Zr3In2OF12 (R-3m) was studied in DFT-r2SCAN, where its atomic volume equals 14.3 Å³ per atom.

Within DFT-r2SCAN, Ga3Rh2Mg (Cmmm) is found to have an atomic volume of 17.5 Å³ per atom.

Within DFT-r2SCAN, Pd4SbTe (Cmc21) is found to have an atomic volume of 19.7 Å³ per atom.

Mn3Cu3O8 (R-3m) was studied in r²SCAN+U, where its atomic volume equals 10.3 Å³ per atom.

Fe3(HPO4)4·4H2O (P21/c) was studied in r²SCAN+U, where its atomic volume equals 9.4 Å³ per atom. When it is measured, the volume is 9.61 Å³/atom (diffraction).

LaSc (Cmcm) was studied in DFT-r2SCAN, where its atomic volume equals 31.9 Å³ per atom.

Within DFT-r2SCAN, AlPd6Ni (Cmmm) is found to have an atomic volume of 14.4 Å³ per atom.

NaCr2AmO8 (I-4m2) was studied in DFT-r2SCAN, where its atomic volume equals 13.8 Å³ per atom.

Within DFT-r2SCAN, MoMnFeAl (F-43m) is found to have an atomic volume of 13.4 Å³ per atom.

Within r²SCAN+U, Mn3(SeO3)3·H2O (P-1) is found to have an atomic volume of 14.2 Å³ per atom. Measurements on it find a volume of 14.10 Å³/atom (diffraction).

ZnRh2Y2 (Immm) was studied in DFT-r2SCAN, where its atomic volume equals 19.8 Å³ per atom.

BaSi6 (Cmcm) was studied in DFT-r2SCAN, where its atomic volume equals 20.1 Å³ per atom. When BaSi6 (Cmcm) is measured, the volume is 19.84 Å³/atom (293 K, diffraction).

Within DFT-r2SCAN, Sn2CuZr6 (P-62m) is found to have an atomic volume of 21.8 Å³ per atom.

Within DFT-r2SCAN, SrNiGe (P213) is found to have an atomic volume of 21.7 Å³ per atom. In the lab, SrNiGe (Pnma) shows a volume of 22.71 Å³/atom (293 K, diffraction).

Mn2ScC2 (Fddd) was studied in DFT-r2SCAN, where its atomic volume equals 10.8 Å³ per atom.

Within DFT-r2SCAN, PtPdMg2 (I4/mmm) is found to have an atomic volume of 15.5 Å³ per atom.